Experiment gives CdS (F-43m) a highest zone-centre phonon of 246 cm⁻¹ (film, 4.1 nm, 100 K, in situ resonant Raman).
Task: estimate the rev-vdW-DF2 result for wurtzite cadmium monosulfide (remark: without LO-TO splitting).
Answer: highest zone-center phonon 288 cm-1

Task: estimate the r²SCAN0 result for potassium lead chloride (KPb2Cl5) in P2_1/c (remark: it relaxed far from the starting structure; without LO-TO splitting).
Answer: highest zone-center phonon 220 cm-1

As measured, Mg4Ta2O9 (P-3c1) has a highest zone-centre phonon of 823 cm⁻¹ (powder, 84 K, Raman scattering).
Q: What does PET-OMat, harmonic, on a structure that the potential relaxed and DFT didn't give for corundum-type Mg4Ta2O9 in P-3c1 (remark: without LO-TO splitting)?
A: The highest zone-center phonon is 791 cm-1.

Q: What does vdW-DF3-opt2 give for tungsten(IV) telluride (WTe2) in Pmn2_1 (remark: without LO-TO splitting)?
A: The highest zone-center phonon is 231 cm-1.

Q: What does AM05 give for 1T-vanadium(IV) selenide in P-3m1 (remark: it relaxed far from the starting structure; without LO-TO splitting)?
A: The highest zone-center phonon is 371 cm-1.

Task: estimate the vdW-DF3-opt2 result for tetragonal sodium tetrathioantimonate (remark: without LO-TO splitting).
Answer: highest zone-center phonon 373 cm-1

Experimentally, EuTe (Fm-3m) has a highest zone-centre phonon of 109.5 cm⁻¹ (film, 5 K, far-infrared transmission).
Q: What does r²SCAN+D3 give for rocksalt europium monotelluride (remark: without LO-TO splitting)?
A: The highest zone-center phonon is 115 cm-1.

Task: estimate the r²SCAN+rVV10 result for EuKGeS4 in P2_1 (remark: without LO-TO splitting).
Answer: highest zone-center phonon 408 cm-1

Q: What does MS2 give for bismuthinite (bismuth sulphide) in Pnma (remark: without LO-TO splitting)?
A: The highest zone-center phonon is 302 cm-1.

In experiments on ZrO2 (monoclinic, P21/c), the highest zone-centre phonon is 757 cm⁻¹ (highest Raman-active mode, Raman spectroscopy).
Task: estimate the PBEsol result for cubic zirconium(IV) oxide in Fm-3m (remark: without LO-TO splitting).
Answer: highest zone-center phonon 566 cm-1

Experiment gives CuS (hexagonal covellite, P63/mmc) a highest zone-centre phonon of 471 cm⁻¹ (film, Raman spectroscopy).
Q: What does revPBE give for covellite CuS in P63/mmc (remark: without LO-TO splitting)?
A: The highest zone-center phonon is 421 cm-1.

Q: What does PBEsol, harmonic, on the crystal relaxed again in that give for vanadium aluminium carbide MAX phase (remark: without LO-TO splitting)?
A: The highest zone-center phonon is 722 cm-1.